Calculated properties

| compound | symmetry | system | experiment | method | remark | result |
|---|---|---|---|---|---|---|
| Sb2Se5 | Fdd2 | - | - | hybrid DFT (HSE06) | - | calculated band gap 1.9 eV |
| monoclinic K3Bi3Te2SSe3 | Cm, No. 8 | - | - | DFT (PBEsol) | - | bulk modulus 32 GPa |
| tetragonal Ag2CuSn | P4/mmm, No. 123 | - | - | DFT (r2SCAN) | - | density 9.548 g/cm³; mean distance to the nearest neighbour 2.849 Å; lattice constant a 4.029 Å; lattice constant c 4.263 Å; mean distance from the Ag site to its 12 nearest neighbours 2.905 Å |
| rhombohedral CaMgS2 | R-3m, No. 166 | - | - | DFT (PBEsol) | - | formation energy -1.8 eV/atom |
| CaHe2ZrF6 | Fm-3m | - | - | DFT (PBEsol) | - | formation energy -3.1 eV/atom |
| tetragonal ZrIrRhIn | I-4m2, No. 119 | - | - | DFT (r2SCAN) | - | volume 17 Å³/atom |
| tetragonal Zr6WPt | I4/mmm, No. 139 | at 3 GPa | - | hybrid DFT (HSE06) | - | volume 20 Å³/atom |
| BaCdOSe | P63mc | +1.5% biaxial strain in the (0001) plane, other dimensions held | - | r2SCAN+D4 | without LO-TO splitting | highest zone-center phonon 505 cm-1 |
| trigonal FrRbAg2Te2 | P-3m1, No. 164 | - | - | DFT (PBEsol) | - | volume 35 Å³/atom |
| monoclinic ordered BeSiP1.5As0.5 | C2, No. 5 | - | - | PET-OMat-S (machine-learned potential) | - | volume 17 Å³/atom |
| trigonal Sn3C | P-3m1, No. 164 | - | - | hybrid DFT (HSE06) | - | volume 24 Å³/atom |
| Sn2GeS2Se4 | P3m1 | - | - | r2SCAN+D3(BJ) | - | volume 24 Å³/atom |
| tetragonal Ti2Si | P4/nmm, No. 129 | - | - | WC | - | density of states within about 0.2 eV of the Fermi level 0.910 states/eV per atom |
| HfPdAgSi2 | I-4m2 | on the lattice of HfPdCuSi2 | - | DFT (PBEsol) | - | resistivity times mean free path, ρλ (along c) 12.88 10⁻¹⁶ Ω m² |
| orthorhombic VMo | Cmmm, No. 65 | - | - | DFT-LDA | - | density of states within about 0.2 eV of the Fermi level 0.807 states/eV per atom; mean Fermi velocity 5.606 10⁵ m/s |
| trigonal TiTa2CN2 | P3m1, No. 156 | - | - | mBEEF | doubtful: it includes the strain energy of another functional's geometry | formation energy -0.9 eV/atom |
| HfZr3Pd2 | P4mm | - | - | PET-OMat-S (machine-learned potential) | - | lowest optical phonon at the zone centre (negative if imaginary) 64.36 cm⁻¹ |
| zincblende MgTe | - | +2% uniaxial strain along [110] | unstrained MgTe (P63mc): volume 32.42 Å³/atom (diffraction) | AM05 | - | volume 35 Å³/atom |
| trigonal SrAl2C2 | P-3m1, No. 164 | +0.5% biaxial strain in the (0001) plane | - | M06 | - | calculated band gap 1.9 eV |
| MgBeGe2P4 | I-4 | -2% biaxial strain in the (110) plane | - | hybrid DFT (HSE06) | - | lattice constant c 10.49 Å; density 3.282 g/cm³; mean distance to the nearest neighbour 2.251 Å; shortest distance from P to its first shell of neighbours 2.173 Å; longest distance from P to its first shell of neighbours 2.458 Å; strain normal to the (110) plane 1.341 % |
| orthorhombic ordered Cd0.5Hg0.5S0.5Se0.5 | Pmm2, No. 25 | - | - | PET-MAD-S 1.6 (machine-learned potential) | - | mean lattice thermal conductivity at 300 K 0.770 W/(m K); mean lattice thermal conductivity at 300 K with a single isotope of each element 0.775 W/(m K) |
| trigonal HfTi2Cu3 | P-3m1, No. 164 | - | - | DFT-LDA | - | density of states within about 0.2 eV of the Fermi level 1.389 states/eV per atom; spin polarisation near the Fermi level 3.07 %; largest spin moment on one atom 0.460 μB |
| B2 NiAl | Pm-3m | - | volume 11.96 Å³/atom (diffraction) | PET-OMAD-S (machine-learned potential) | - | volume 12 Å³/atom |
| Li3ClI2 | Imm2 | - | - | DFT (r2SCAN) | - | static dielectric constant 5 |
| Ti2Pd3 | C2/m | - | Ti2Pd3 (Cmcm): volume 15.33 Å³/atom (diffraction) | hybrid DFT (HSE06) | doubtful: it relaxed to a cell whose proportions differ from the given one's by over 8% | volume 15 Å³/atom |
| tetragonal BaEu5Ca2Mg4 | I4/mmm, No. 139 | - | - | DFT (PBEsol) | - | calculated band gap 0.0 eV |
| tetragonal Ag2AlBSe4 | I-4, No. 82 | - | - | DFT (r2SCAN) | - | hole mass (harmonic mean over directions) 0.774 m_e; shear modulus (Hill average) 17.71 GPa; Young's modulus (Hill average) 48.89 GPa; elastic constant C11 94.19 GPa; elastic constant C12 57.22 GPa; elastic constant C13 58.67 GPa |
| rhombohedral Cs4ZnAsP | R3m, No. 160 | - | - | hybrid DFT (HSE06) | - | density 3.692 g/cm³; mean distance to the nearest neighbour 3.054 Å; lattice constant a 6.255 Å; lattice constant c 28.00 Å; mean distance from As to its nearest neighbour 2.314 Å; mean distance from P to its nearest neighbour 2.215 Å |
| orthorhombic Ni5Ge | Cmmm, No. 65 | on the lattice of Ni5Si | - | PBEsol+DMFT | - | calculated band gap 0.0 eV |
| orthorhombic PbHg2ZnTe2S2 | Pmm2, No. 25 | - | - | optB88-vdW | - | highest zone-centre vibration of the computed cell 234.3 cm⁻¹ |
| CuBr3 | C2/m | - | - | r2SCAN+rVV10 | - | density of states within about 0.2 eV of the Fermi level 1.312 states/eV per atom |
| tetragonal Mg6LaHf | P4/mmm, No. 123 | - | - | PET-OMat-S (machine-learned potential) | - | formation energy 0.0 eV/atom |